Calculated properties

formula, space group, system, method, remark, result, measured
Al₅As₆In₂P, Cm, -, r2SCAN+D3(BJ), doubtful: it includes the strain energy of another functional's geometry, enthalpy of formation -0.54 eV per atom, -
BCCoCu, Amm2, -, PET-OMat-S (machine-learned potential), -, frequency of the lowest Γ-point optical mode (negative values denote imaginary frequencies) 164.3 1/cm, -
MoNb, Pm3̄m, -, PBEsol, -, VRH Poisson's ratio 0.333; longitudinal wave velocity of the polycrystalline aggregate 6.030 km s⁻¹; shear sound speed (polycrystalline) 3.016 km s⁻¹; Debye temperature from elastic constants 397.6 K; single-crystal elastic constant C11 407.9 GPa; single-crystal elastic constant C12 148.1 GPa, "Nb0.5Mo0.5 (alloy, bcc, Im-3m): Debye temperature 380 K (calorimetric)"
Pt3CoAl4, R3, -, PET-OMat-S (machine-learned potential), without LO-TO splitting, ω_max(Γ) 359 1/cm, -
MoSi₆W₂, C222, -, PBE, -, cell volume per atom 13.6 A^3/atom, -
InMn₃SbTi₃, Amm2, +2.4% (001) biaxial strain, PBEsol, doubtful, a 4.555 Å; cell length b 6.309 Å; cell length c 8.847 Å; D_calc 7.119 g/cm3; average nearest-neighbor distance 2.531 Å; shortest Ti–neighbor distance in the first coordination shell 2.416 Å, -
Al₂O₄Zn spinel, Fd3̄m, -1.6% axial strain in the [001] direction, PBE, -, strain energy per atom 1.407 meV atom⁻¹; uniaxial stress σ (positive in tension) -2.728 GPa, -
Mg₃O₇Zn₄, R3m, +1% (112̄0) biaxial strain, SevenNet-l3i5 (machine-learned potential), -, strain energy per atom 1.640 meV atom⁻¹; ⟨σ∥⟩ (tension positive) 2.132 GPa, -
ordered Sc₀.₈Ga₀.₂N, I4/mmm, -, PET-OMAD-S (machine-learned potential), -, modulus of rigidity (Hill average) 154.2 GPa; Hill Young's modulus EH 366.0 GPa; single-crystal elastic constant C11 404.1 GPa; single-crystal elastic constant C12 60.67 GPa; single-crystal elastic constant C13 111.4 GPa; single-crystal elastic constant C33 376.3 GPa, -
Cd₂Ti, P6₃/mmc, at the lattice parameters of TiZn₂, LAK, -, electronic DOS in a window of about ±0.4 eV centered on the Fermi energy 0.441 states/eV per atom; spin polarization near the Fermi level -15.28 %; largest local spin magnetic moment μ_spin 0.968 μB, -
GeO₈Si₂Zr, I4̄, -0.75% (001) biaxial strain, PBEsol, -, effective mass of electrons 0.43 mₑ, -
double perovskite Br₆Cs₂InSb, -, "under biaxial strain of -3% in the (111) plane, other dimensions fixed", PBEsol, -, average nearest-neighbor distance 3.014 Å; shortest In–neighbor distance in the first coordination shell 2.870 Å; first-shell In bond distance (max.) 2.870 Å, -
wurtzite CuI, -, -, PBE, doubtful, "relative permittivity εr (electronic contribution, averaged over directions) 6.180", CuI (F-43m): electronic permittivity 4.84
O₆RuSr₂Ti, I4/m, -, PBEsol, -, largest local spin magnetic moment μ_spin 0.014 μB, -
IMg₂P, P3m1, at the lattice parameters of Mg₂PBr, GW (G₀W₀@PBE), -, "theoretical direct gap Eg,dir 3.784 eV", -
InSb, P63/mmc, -, PBEsol, -, density of states at the Fermi level 0.524 states/eV per atom; ⟨vF⟩ 8.866 10⁵ m/s; energy relative to zinc blende 106.3 meV atom⁻¹, -